When Sr2AlVO6 (Fm-3m) is calculated with DFT-r2SCAN (remark: without LO-TO splitting), the highest phonon wavenumber at q = 0 (without LO–TO splitting) is 812 cm-1.

When Ta5Cu (Cmmm) is calculated with DFT-HSE06 (remark: without LO-TO splitting), the highest phonon wavenumber at q = 0 (without LO–TO splitting) is 189 cm-1.

When Ti3S2Te4 (P3m1) is calculated with rVV10 (remark: without LO-TO splitting), the highest phonon wavenumber at q = 0 (without LO–TO splitting) is 314 cm-1.

We ran DFT-r2SCAN on CaSWO6 (P3) (remark: without LO-TO splitting) and found that its highest phonon wavenumber at q = 0 (without LO–TO splitting) is 1003 cm-1.

We ran DFT-r2SCAN on ordered Cd0.8Zn0.2Te (R3m) (remark: without LO-TO splitting) and found that its highest phonon wavenumber at q = 0 (without LO–TO splitting) is 182 cm-1.

When AgHg2InSe4 (I-42m) (-2% biaxial strain in the (001) plane) is calculated with PET-MAD-S 1.6 (machine-learned potential) (remark: without LO-TO splitting), the highest phonon wavenumber at q = 0 (without LO–TO splitting) is 196 cm-1.

We ran MACE-MPA-0 (machine-learned potential) on AlB2-type ZrB2 (P6/mmm) (+1% biaxial strain in the (10-10) plane) (remark: without LO-TO splitting) and found that its highest phonon wavenumber at q = 0 (without LO–TO splitting) is 724 cm-1.

When Sc2As (P4/nmm) is calculated with DFT-HSE06 (remark: without LO-TO splitting), the highest phonon wavenumber at q = 0 (without LO–TO splitting) is 317 cm-1.

We ran DFT-HSE06 on Ti2V (Cmcm) (remark: without LO-TO splitting) and found that its highest phonon wavenumber at q = 0 (without LO–TO splitting) is 285 cm-1.

We ran GAM on PdSi2 (Fm-3m) (on the lattice of NiSi2) (remark: without LO-TO splitting) and found that its highest phonon wavenumber at q = 0 (without LO–TO splitting) is 425 cm-1.

We ran DFT-PBEsol on ordered In0.5Ga0.5As0.25Sb0.75 (Pmm2) (+1% biaxial strain in the (100) plane) (remark: without LO-TO splitting) and found that its highest phonon wavenumber at q = 0 (without LO–TO splitting) is 218 cm-1.

We ran SevenNet-0 (machine-learned potential) on PbCdSn2Se4 (Pmmm) (remark: without LO-TO splitting) and found that its highest phonon wavenumber at q = 0 (without LO–TO splitting) is 141 cm-1.

We ran PET-OMAD-S (machine-learned potential) on LuInTe2 (R3m) (remark: without LO-TO splitting) and found that its highest phonon wavenumber at q = 0 (without LO–TO splitting) is 130 cm-1.

We ran DFT-r2SCAN on NiSi (P4/nmm) (on the lattice of PdSi) (remark: without LO-TO splitting) and found that its highest phonon wavenumber at q = 0 (without LO–TO splitting) is 278 cm-1. As measured, NiSi (Pnma) has a highest zone-centre phonon of 398 cm⁻¹ (film, Raman scattering at room temperature).

We ran DFT-r2SCAN on NiCuAl (Cmcm) (-1.2% biaxial strain in the (010) plane) (remark: without LO-TO splitting) and found that its highest phonon wavenumber at q = 0 (without LO–TO splitting) is 365 cm-1.

We ran DFT-HSE06 on NbWB (Cmcm) (remark: without LO-TO splitting) and found that its highest phonon wavenumber at q = 0 (without LO–TO splitting) is 622 cm-1.